DFT results

According to HSE06, elpasolite Cs₂NaInBr₆ has a calculated band gap E_g of 3.1 eV.
When unstrained ZrO2 (phase not stated) is measured, the band gap is 5.7 eV (approximate). According to MS-PBEl, rutile-type ZrO2 (space group P42/mnm) (+2% biaxial strain in the (001) plane) has a calculated band gap E_g of 3.8 eV.
At the rev-vdW-DF2 level, Rb₆Cl₂I₃Br (space group C2) (remark: doubtful: it includes the strain energy of another functional's geometry) shows an energy of mixing ΔE_mix (reference states: Rb₃ClBr₂ and Rb₃ClI₂, both in space group Immm) of 3.281 meV per atom.
According to PBEsol, Hf₂Ta₂CN₃ (space group Pmmm) has an electron-phonon resistivity at 300 K of 20 micro-ohm cm.
According to vdW-DF2, MgSi₂ (space group R3̄m) has a density of states N(E) averaged over approximately E_F ± 0.2 eV of 0.274 states/eV per atom and a Fermi velocity averaged over the Fermi surface of 7.562 10⁵ m/s.
At the PBEsol level, HfSi₂GeO₈ (space group Cmm2) (under 1.5 GPa pressure) (remark: without LO-TO splitting) shows a highest optical phonon frequency at Γ of 890 cm-1.
According to rVV10, La₃Y₃Bi₃TeSe₂ (space group Cm) (remark: doubtful: it includes the strain energy of another functional's geometry) has an E_form of -1.3 eV/atom.
In experiments on MgS (Fm-3m) at ambient pressure, the volume is 17.61 Å³/atom (diffraction). At the HSE06 level, MgS (space group P63mc) (at 10 GPa) shows a V/N of 20 A^3/atom.
According to r2SCAN, CsZn₄BiAs₂ (space group P4/mmm) (under 1 GPa pressure) has a density of states N(E) averaged over approximately E_F ± 0.2 eV of 0.075 states/eV per atom.
At the SevenNet-0 (machine-learned potential) level, NbAgCu₄ (space group F4̄3m) shows an E_form of 0.1 eV/atom.
According to HSE06, Mg₂Pb₃S₅ (space group R3̄m) has a calculated band gap E_g of 0.7 eV.
According to SCAN, GaAl₅As₅Sb (space group P3m1) has an average electron effective mass of 0.10 mₑ.